Simulation summary

| Formula | Symmetry | Case | Method | Remark | Volume per atom [Å3/atom] | lab value |
|---|---|---|---|---|---|---|
| Hf3TiSe5Te3 | P3m1 | +0.8% strain applied along the [1-100] axis | r2SCAN+D3(BJ) | - | 26.4 | - |
| SrInB2O6 | R-3 | - | MACE-MPA-0 (machine-learned potential) | - | 13.1 | - |
| BeMn3Te4 | P-4m2 | - | DFT-PBEsol | not the ground state | 28.1 | - |
| ordered Ge0.9Sn0.1 | I-4 | +0.8% (001) biaxial strain | PET-MAD-S 1.6 (machine-learned potential) | - | 24.3 | - |
| Sn4Si9C | Cm | +0.8% strain applied along the [001] axis | hybrid DFT (HSE06) | - | 21.7 | - |
| ordered Sr0.2Ca0.8Ag | P4/mmm | -0.5% (001) biaxial strain | DFT (r2SCAN) | - | 25.8 | - |
| Sn2Cd6Se6TeS | Imm2 | - | DFT (r2SCAN) | - | 24.4 | - |
| Ti2Ni7 | Fmmm | - | EAM (force field) | - | 12.3 | - |
| Cd3ZnSe2Te2 | R3m | - | Stillinger-Weber (force field) | - | 29.3 | - |
| C14H8S6 | P2_1/c | - | rVV10 | doubtful: the cell isn't fully relaxed | 12.8 | volume 13.42 Å³/atom (298 K, diffraction) |
| Ga4NAs3 | Cm | at 2.5 gigapascals | SevenNet-0 (machine-learned potential) | - | 19.7 | - |
| ThCuPO | P4/nmm | - | MACE-MPA-0 (machine-learned potential) | - | 15.8 | - |
| KBiSTe | R3m | R3m ordering, 50% unlike pairs | DFT-PBEsol | - | 30.7 | - |
| HfAuSi2 | P4/nmm | - | SevenNet-l3i5 (machine-learned potential) | - | 16.8 | - |
| InGaSbAs | Cm | at 1 gigapascals | DFT-PBEsol | - | 27.9 | - |
| Zr2N2O | C2/m | - | CHGNet 0.3.0 (machine-learned potential) | - | 12.5 | - |